zinc-blende GaN (space group F-43m)
functional: PBE
theoretical band gap: 1.74 eV
experiment: band gap 3.3 eV (zincblende, 0 K, direct)

Cl1 Cu1, two-dimensional (2D) nanosheet
functional: PBEsol
theoretical band gap: 1.41 eV

WO3 (space group P4/nmm)
functional: LDA
theoretical band gap: 0.38 eV
experiment: WO3 (P21/c): band gap 2.7 eV

Mn5 Pt2 Re1 (space group Amm2), -2.4% strain applied along the [001] axis
functional: PBEsol
theoretical band gap: 0.00 eV

brookite TiO2
functional: HSE06
theoretical band gap: 3.79 eV
experiment: band gap 3.0 eV (brookite)

ordered InGa0.5Al0.5S3 (space group P-6m2)
functional: PBE0@PBE
theoretical band gap: 2.01 eV

ordered PbZr0.5Ti0.5O3 (space group R3m), (0001) biaxial strain, ε = +0.5%
functional: PBE
theoretical band gap: 2.73 eV

Al1 In1 O3 (space group R3c), -1.5% strain applied along the [11-20] axis
functional: HSE06@PBE
theoretical band gap: 4.30 eV

Cd1 Cl2 (space group P-4m2)
functional: PBEsol+D3(BJ)
theoretical band gap: 2.79 eV
experiment: Cd1 Cl2 (phase not stated): band gap 6.7 eV (35 K, approximate, onset of interband transition above exciton peak, reflectance)

Ga1 S1, two-dimensional (2D) nanosheet, uniaxial strain of +0.5% in the sheet plane, transverse to the shortest primitive vector
functional: RPBE
theoretical band gap: 2.31 eV

1T-NbSe2
functional: PBE+D2
theoretical band gap: 0.00 eV
experiment: NbSe2 (P63/mmc): band gap 0 eV (a metal, no gap)

CdSnO2 (space group P4mm), at 4.5 GPa
functional: HSE06@PBE
theoretical band gap: 0.72 eV